Calculated properties

r2SCAN run on Ca2OSe (Pmmm, no. 47) finished: G-modulus = 45 GPa, elastic modulus (E) = 111 GPa
r2SCAN run on Mg16NiTi15O48 (magnesium nickel titanium oxide) (R3, no. 146) finished: computed bandgap = 1.79 eV
r²SCAN+D4 run on AgTe (silver telluride) (P-3m1, no. 164), (10-13) surface plane finished: E_surf = 0.11 J/m²
HSE06 run on potassium borofluoride (Ia-3d, no. 230) finished: computed direct gap E_g^dir = 9.48 eV
r2SCAN run on MgTiN2 (P4/nmm) finished: mean atomic volume = 11.9 Å³ per atom
r²SCAN+rVV10 run on SbP4 (P2/m, no. 10) finished: mean atomic volume = 22.1 Å³ per atom
HSE06 run on AgSi2H2Br (P2_1/m, no. 11) finished: computed bandgap = 2.44 eV
HSE06 run on Sn3Si2Te6 (R-3c, no. 167) finished: magnetization M = 0.00 μB per atom
HSE06 run on MgP4O11 (P-1) finished: computed bandgap = 7.43 eV
r2SCAN run on VMoTc2 intermetallic (Fm-3m, no. 225) finished: heat of formation = -0.20 eV/atom
r²SCAN+rVV10 run on Li3ThSnAs3 (lithium thorium tin arsenide) (R-3m, no. 166) finished: computed direct gap E_g^dir = 0.67 eV
HSE06 run on ordered Ba0.5Sr0.5TiO3 (P4/mmm, no. 123) finished: computed direct gap E_g^dir = 3.52 eV, computed band gap with SOC = 3.29 eV, density = 5.68 g/cm3, decomposition energy (negative if stable) = 6 meV per atom; vs experimental value: Ba0.5Sr0.5TiO3 (alloy, Pm-3m): optical gap 3.2 eV (film, spin-coated at 8000 rpm on Si, annealed at 850 C, Tauc plot from reflectance); Ba0.5Sr0.5TiO3 (alloy, Pm-3m): smallest direct gap 3.96 eV (film, optical transmittance)